Simulation summary

## Zr8Al4Fe3Ca12SbSi4O48 [C2]
r²SCAN+U results
remark: the magnetic order is undecided
net magnetization: 0.0 μB/atom

## Zn2CuCa2P3 [P63/mmc]
r²SCANh results
atomic volume: 19 Å3/atom
experiment: volume 19.04 Å³/atom (diffraction)

## Pb3O4 [P42/mbc], interstitial C
r²SCAN, against HSE06's band edges results
min(E_T − E_V, E_C − E_T) for the deepest defect level: 0.89 eV

## Sr6CaSnB6O18 (11-20) surface [R-3]
G₀W₀@r²SCAN, with the vacuum from r²SCAN results
remark: about 1.4 eV more on a face of like energy
EA (G0W0): -0.89 eV
E_vac − E_VBM (G0W0, lowest-energy surface): 6.19 eV

## Cs2KSbBr6 [Fm-3m], (211) surface
r²SCAN+rVV10 results
remark: perhaps lowered by a distortion
γ_surf: 0.2 J m⁻²

## OsTa11Si24 [C2]
r2SCAN results
E_form: -0.4 eV atom⁻¹

## Ni2ScGe3 [I4/mmm]
r2SCAN results
density ρ: 6.80 g/cm3
energy above the convex hull of competing phases: 31 meV atom⁻¹
energy of cohesion: 4.66 eV atom⁻¹
Fermi-level density of states: 0.48 per eV per atom

## ordered TiGe1.5Si0.5 [Pmma], cadmium dissolved at low concentration
r2SCAN results
solution energy of Cd relative to its pure element: 0.43 eV
dissolution energy of cadmium at saturation: 0.43 eV
volume change per Cd solute atom: 6.8 Å³